Calculated properties

Compound; Space group; System; Method; Remark; Result; experiment
triclinic MgCdGe2P3As; #1; +4.5% uniaxial deformation along [010]; r2SCAN+D3(BJ)-ATM; -; "mean electronic dielectric constant ε_∞ 10.20; zero-frequency electronic refractive index (directional average) 3.193"; -
orthorhombic Zr2MgIn; #47; -; LDA; -; E_f -0.21 eV atom⁻¹; -
rhombohedral Nb2VMoC4; #160; -; r2SCAN; -; DOS within ~0.2 eV of E_F 0.429 states/eV per atom; -
Rb2PdO2; Cmc21; -; r2SCAN; without LO-TO splitting; top zone-centre optical mode 523 cm-1; -
cubic C3S; #215; -; PBEsol; -; "isotropic shear modulus μ (Hill approximation) 43.59 GPa; Hill-averaged Young's modulus 115.4 GPa; elastic stiffness constant C11 144.9 GPa; elastic stiffness constant C12 91.15 GPa; elastic stiffness constant C44 60.24 GPa"; Ca3SiO5 (phase not stated): Young's modulus 135 GPa
cubic FeZn; #221; -; HSE06; without LO-TO splitting; top zone-centre optical mode 232 cm-1; -
orthorhombic AgRuGa; #47; -; SevenNet-l3i5 (machine-learned potential); -; average volume per atom 19.2 Å³/atom; -
orthorhombic Zn2PbO4; #65; -; HSE06; -; average volume per atom 12.6 Å³/atom; -
tetragonal MgAlNS; #123; -; PET-OMat-S+D3(BJ) (machine-learned potential); without LO-TO splitting; top zone-centre optical mode 520 cm-1; -
GaAlTeS; P3m1; -2.4% biaxial strain in the (0001) plane; DD-r2SCANH; -; computed smallest valence-to-conduction band gap at the same k-point 1.945 eV; -
MgZnSe2; I-42d; -; PBEsol; without LO-TO splitting; top zone-centre optical mode 290 cm-1; -
Rh2O3(II)-type indium sesquioxide; -; biaxial ε_∥ = +1.5%, (010) plane; PET-OMat-S (machine-learned potential); -; average volume per atom 13.1 Å³/atom; unstrained In2O3 (R-3c): volume 12.61 Å³/atom (diffraction)